Compound	Space group	Case	Functional	Remark	Result	measured
trigonal ordered Sn0.125Si0.875C	P3m1, No. 156	+2.4% biaxial strain in the (0001) plane	HSEsol	-	computed lowest direct bandgap 3.518 eV	-
delta-Pd2Al3	-	+3% biaxial strain in the (11-20) plane, other dimensions held	PET-OMat-S (machine-learned potential)	-	total energy per atom referenced to zero strain 24.86 meV atom⁻¹; average in-plane stress (tensile positive) 7.598 GPa	-
tetragonal ordered Ba0.5Sr0.5ZrO3	P4/mmm, No. 123	+2% biaxial strain in the (001) plane	r²SCAN	-	CBM effective mass 0.53 m0	-
tetragonal Ni3Fe	I4/mmm, No. 139	-2.4% biaxial strain in the (001) plane	GGA-PBEsol	-	DOS near EF (about ±0.2 eV) 0.989 states/eV per atom; Fermi velocity averaged over the Fermi surface 2.408 10⁵ m/s; spin polarisation in the vicinity of the Fermi level -66.88 %; highest spin moment of any atom 2.717 Bohr magnetons; total energy per atom referenced to zero strain 12.19 meV atom⁻¹; average in-plane stress (tensile positive) -7.943 GPa	unstrained Ni3Fe (Pm-3m): ordered moment 2.97 μB (for Fe, neutron diffraction)
GaAl3As3Sb	Imm2	-	GGA-PBEsol	-	heat of formation -0.3 eV atom⁻¹	-
alpha-SeBr	-	+0.8% biaxial strain in the (010) plane	rev-vdW-DF2	-	maximum first-shell Br–neighbour separation r_max 2.465 Å; strain perpendicular to the (010) plane -0.362 %	-
MoRu	P-3m1	-	SevenNet-l3i5 (machine-learned potential)	-	V/N 15 Å³ per atom	-
SiSn	Pmma	-0.8% biaxial strain in the (001) plane	GGA-PBEsol	-	total energy per atom referenced to zero strain 1.278 meV atom⁻¹; average in-plane stress (tensile positive) -0.862 GPa	-
cubic V6PtSi	Pm-3, No. 200	-2.25% biaxial strain in the (001) plane, other dimensions held	GGA-PBE	-	mean NN distance 2.370 Å; min. Si–1NN distance 2.592 Å; maximum first-shell Si–neighbour separation r_max 2.633 Å	-
cubic TiSi	F-43m, No. 216	-	LDA	-	heat of formation 0.7 eV atom⁻¹	TiSi (Pnma): formation enthalpy -143 kJ/mol (mass spectrometry)
ZrAl3-type Pd3Tl	I4/mmm, No. 139	-	GGA-PBEsol	doubtful	DOS near EF (about ±0.2 eV) 0.356 states/eV per atom	-
trigonal In2AlPSb2	P3m1, No. 156	-	GGA-PBE	-	V/N 31 Å³ per atom	-
trigonal Zr5TaC4	P3m1, No. 156	at 1.5 GPa	r²SCAN	-	computed band gap 0.0 eV	-
cubic TmCd	Pm-3m, No. 221	on the lattice of TmZn	PET-OMat-S (machine-learned potential)	without LO-TO splitting	highest Γ-point phonon frequency 138 1/cm	-
trigonal ordered K1.5Na0.5SO4	P-3m1, No. 164	at 2.5 GPa	GGA-PBEsol	-	length of lattice vector a 5.555 Å; c-axis lattice parameter 7.150 Å; crystal density 2.889 g/cm3; mean NN distance 1.785 Å; min. K–1NN distance 2.531 Å; maximum first-shell K–neighbour separation r_max 2.812 Å	K1.5Na0.5SO4 (aphthitalite, P-3m1) at ambient pressure: density 2.66 g/cm³; K1.5Na0.5SO4 (P-3m1) at ambient pressure: a = 5.67, c = 7.34 Å
tetragonal ScZrMnCo	P4mm, No. 99	-	PET-OMat-S (machine-learned potential)	-	heat of formation -0.2 eV atom⁻¹	-